DFT results

We ran DFT-HSE06 on SrMnO2 [P63mc] and found that its theoretical least direct gap is 3.04 eV.

We ran DFT-r2SCAN on the (110) surface of LiSi2N3 [Cmc21] and found that its surface energy is 1.86 J/m2.

When trigonal In10C21 [No. 147] (no spin) is calculated with r²SCAN+rVV10, the volume is 14.7 Å³/atom.

When monoclinic La2SiO5 [No. 15] (no spin) is calculated with DFT-r2SCAN, the density is 5.19 g/cm³ and the cohesive energy is 6.92 eV/atom.

When rhombohedral Fe2GaMoO6 [No. 146] is calculated with r²SCAN+U, the formation energy is -1.84 eV/atom.

We ran r²SCAN+rVV10 on TiO(CO3) [Imma] and found that its theoretical band gap is 1.94 eV.

We ran DFT-r2SCAN on hexagonal NbWMn4 [No. 186] and found that its density is 9.80 g/cm³, its energy above competing phases is 54 meV/atom, its cohesive energy is 4.53 eV/atom and its states at Fermi level is 0.62 per eV per atom.

When the tetragonal GdTi4Fe5(0 0 1) surface [No. 123] is calculated with DFT-r2SCAN, the work function is 2.16 eV.

When hexagonal ZrMoN2 [No. 194] is calculated with DFT-r2SCAN, the density is 8.13 g/cm³, the cohesive energy is 6.24 eV/atom and the states at Fermi level is 0.232 per eV per atom.

When hexagonal YCo2GaO5 [No. 194] is calculated with DFT-r2SCAN, the shear modulus is 52 GPa and the Young's modulus is 140 GPa.

We ran DFT-r2SCAN on triclinic Mg2InO4 [No. 1] and found that its formation energy is -2.26 eV/atom.

We ran DFT-r2SCAN on Hf5Nb3 [R-3m] and found that its density is 11.77 g/cm³, its energy above competing phases is 58 meV/atom, its cohesive energy is 6.33 eV/atom and its states at Fermi level is 0.99 per eV per atom.

We ran DFT-r2SCAN on the tetragonal ScTi4Mn2(1 1 0) surface [No. 139] and found that its work function is 4.13 eV.

We ran r²SCAN+rVV10 on rhombohedral La2SnS [No. 166] and found that its shear modulus is 25 GPa and its Young's modulus is 65 GPa.

When tetragonal FeCo4Al3 [No. 123] is calculated with DFT-r2SCAN, the formation energy is -0.45 eV/atom.

When monoclinic LaWO5 [No. 14] is calculated with r²SCAN+rVV10, the volume is 12.9 Å³/atom.

We ran DFT-r2SCAN on the (10-11) surface of ZrSi2O6 [P-31m] and found that its surface energy is 1.43 J/m2.

When the (210) surface of Sc6Ni8Ir8Si7 [Fm-3m] (no spin) is calculated with DFT-r2SCAN, the surface energy is 1.97 J/m2.

We ran DFT-r2SCAN on monoclinic Mg3B6C8 [No. 14] and found that its density is 2.43 g/cm³, its energy above competing phases is 25 meV/atom and its cohesive energy is 6.25 eV/atom.

Measurements on FeGe (cubic B20, P213) find a saturation moment per atom of 0.5 μB. When tetragonal FeGe [No. 123] is calculated with DFT-r2SCAN, the magnetic moment is 0.00 μB/atom.

We ran r²SCAN+rVV10 on InAlNbSe5 [Pc] and found that its largest atomic moment is 0.51 μB, its magnetisation is 0.00 T and its lead of parallel spins over the best other order is -8 meV per magnetic atom.

When Fe3NS2 [Cmc21] is calculated with DFT-r2SCAN, the volume is 15.8 Å³/atom.

When Al2VO4 [Cmcm] is calculated with r²SCAN+U, the bulk modulus is 213 GPa.

When K3PdO2 [Pnma] is calculated with DFT-HSE06, the theoretical least direct gap is 1.83 eV.

We ran the RPA on a reaction (on r²SCAN's orbitals, with some energies from r²SCAN) on hexagonal Sc7Pd3H8 [No. 186] (remark: with the correction of another form of a product) and found that its energy to give off H2 by the RPA is 0.69 eV per molecule.

When monoclinic Cu2WO5 [No. 12] is calculated with r²SCAN+U, the magnetic moment is 0.00 μB/atom.

We ran DFT-PBEsol on tetragonal CoPd3S4 [No. 84] and found that its shear modulus is 28 GPa and its Young's modulus is 78 GPa.

When monoclinic Nb2MoO7 [No. 15] is calculated with HSE06+D3 (remark: the magnetic order is undecided), the largest atomic moment is 1.11 μB, the magnetisation is 0.20 T and the lead of parallel spins over the best other order is 0.0 meV per magnetic atom.

We ran DFT (HSE06) on NiAs-type MnO (start: HSE06) and found that its band gap of the HSE06 run from which G0W0 starts is 2.97 eV.

When Sc2GeSe5 [C2/m] is calculated with r²SCAN+rVV10, the density is 4.67 g/cm³, the energy above competing phases is 32 meV/atom and the cohesive energy is 4.57 eV/atom.

When trigonal CoC [No. 164] is calculated with r²SCAN+rVV10 (remark: the magnetic order is undecided), the magnetic moment is 0.89 μB/atom.

Measurements on MgAl2O4 (Fd-3m) find a formation enthalpy of -2310.4 kJ/mol (298 K). When monoclinic MgAl2O4 [No. 7] is calculated with DFT-r2SCAN, the formation energy is -3.14 eV/atom.